{"formula": "Pt2Cu2AsPS4", "sg": "Cm", "case": "at 4 GPa", "xc": "HISS+SOC", "calculated smallest direct gap [eV]": 1.771}
{"formula": "BaLaH5", "sg": "C2/c", "xc": "DFT-HSE06", "calculated smallest direct gap [eV]": 3.136}
{"formula": "Ba2GeSe4", "sg": "Ama2, no. 40", "case": "-1.6% biaxial strain in the (001) plane", "xc": "DFT-HSE06", "calculated smallest direct gap [eV]": 2.834}
{"formula": "K3Ta2AsO9", "sg": "P-3m1, no. 164", "xc": "DFT-PBEsol", "calculated smallest direct gap [eV]": 3.041}
{"formula": "BaGeO3", "sg": "R-3, no. 148", "case": "+0.5% biaxial strain in the (11-20) plane", "xc": "HISS", "calculated smallest direct gap [eV]": 6.228}
{"formula": "CaNb2O6", "sg": "C2/m, no. 12", "case": "+0.5% biaxial strain in the (001) plane", "xc": "DFT-HSE06", "calculated smallest direct gap [eV]": 5.346, "energy relative to the unstrained cell [meV/atom]": 0.483, "mean in-plane stress, positive in tension [GPa]": 1.135}
{"formula": "ordered Sn0.125Si0.875", "sg": "Pmm2, no. 25", "case": "on the lattice of GeSi7", "xc": "GW (G0W0 from HSE06)", "calculated smallest direct gap [eV]": 0.964}
{"formula": "Ga4C3", "sg": "R-3m, no. 166", "xc": "DFT-HSE06", "calculated smallest direct gap [eV]": 2.131, "hole mass (harmonic mean over directions) [m_e]": 0.379}
{"formula": "ordered Cd0.75Zn0.25Te0.75S0.25", "sg": "Pmm2, no. 25", "case": "+2% uniaxial strain along [001], other dimensions held", "xc": "DFT-HSE06", "calculated smallest direct gap [eV]": 1.204, "energy relative to the unstrained cell [meV/atom]": 2.197, "uniaxial stress, positive in tension [GPa]": 1.131}
{"formula": "Cs2YAgBr6", "sg": "Fm-3m, no. 225", "xc": "revPBE0", "calculated smallest direct gap [eV]": 5.763}
{"formula": "Hf2SnPtSe8", "sg": "P3m1, no. 156", "xc": "rVV10", "remark": "doubtful: the gap is so narrow that the bands may be crossed or inverted", "calculated smallest direct gap [eV]": 0.923}
{"formula": "Cd2In2O5", "sg": "R3m, no. 160", "xc": "rev-vdW-DF2", "calculated smallest direct gap [eV]": 0.155}
{"formula": "ordered HgSe0.6Te0.4", "sg": "Imm2, no. 44", "xc": "M08-SO", "calculated smallest direct gap [eV]": 0.740}
{"formula": "zinc-blende GaN", "sg": "F-43m", "case": "-0.8% biaxial strain in the (001) plane", "xc": "DFT-HSE06", "calculated smallest direct gap [eV]": 3.031, "expt.": "unstrained GaN (cubic, F-43m): band gap 3.23 eV (300 K)"}
{"formula": "SiO2", "sg": "Ibam, no. 72", "case": "-3.6% uniaxial strain along [100]", "xc": "DFT-HSE06", "calculated smallest direct gap [eV]": 7.886, "expt.": "unstrained SiO2 (P42/mnm): optical gap 8.75 eV (single crystal, 290 K, optical absorption threshold)"}
{"formula": "PbTi2O5", "sg": "C2, no. 5", "case": "on the lattice of BaTi2O5", "xc": "Hartree-Fock", "calculated smallest direct gap [eV]": 11.55}